Calculated properties

Compound	Symmetry	System	Method	Remark	Result	observed
KLi2BP2	I4/mmm	-	r²SCANh	-	calculated band gap 2.4 eV	-
SiBr3 (hexabromodisilane)	R-3	at 4 GPa	r²SCAN+D3(BJ)	-	lowest q = 0 optical phonon frequency ν_opt (minus sign if imaginary) 46.15 cm-1	-
MnAlIn	Imma	-	AM05	not the ground state; doubtful: it includes the strain energy of another functional's geometry	formation energy referenced to the P4/mmm phases of MnAl2 and MnIn2 76.79 meV atom⁻¹	-
Cs3KAg4O4	P1	-	DFT (PBEsol)	-	formation energy -0.8 eV per atom	-
Cu2ZnSnSe4 (CZTSe)	I-42m	-1% (110) biaxial strain	HISS	-	average volume per atom 23 A^3/atom	unstrained Cu2ZnSnSe4 (I-42m): volume 22.93 Å³/atom (diffraction)
Si2C3	I-4m2	-	optB86b-vdW	-	calculated band gap 1.2 eV	-
GdTmIn	P6_3/mmc	-	PET-OMat-S (machine-learned potential)	-	shear modulus (VRH average) 26.22 GPa; E_VRH 66.94 GPa; elastic stiffness c11 88.33 GPa; elastic stiffness c12 51.14 GPa; elastic stiffness c13 17.31 GPa; elastic stiffness c33 102.7 GPa	-
KRbAl2Se4	Pm	on the lattice of KRbAl2S4	DFT (PBEsol)	-	lowest q = 0 optical phonon frequency ν_opt (minus sign if imaginary) 34.62 cm-1; one-third of the trace of the high-frequency dielectric tensor 4.115; orientationally averaged refractive index in the long-wavelength limit 2.029	-
In3BP4	Amm2	-	DFT (r2SCAN)	-	calculated minimum direct band gap 0.321 eV	-
HfRuIrAl	F-43m	-	hybrid DFT (HSE06)	-	calculated band gap 0.6 eV	-
Ni5InP	P4/mmm	-	DFT (r2SCAN)	-	unit cell dimension a 3.652 Å; c-axis lattice parameter 6.366 Å; density ρ 8.589 g/cm^3; ⟨dNN⟩ 2.327 Å	-
ZnAl2Se4 (zinc aluminum selenide)	I-42m	+2% (110) biaxial strain	PET-MAD-S 1.6+D3(BJ) (machine-learned potential)	without LO-TO splitting	highest-frequency Γ mode without LO–TO splitting 409 cm-1	-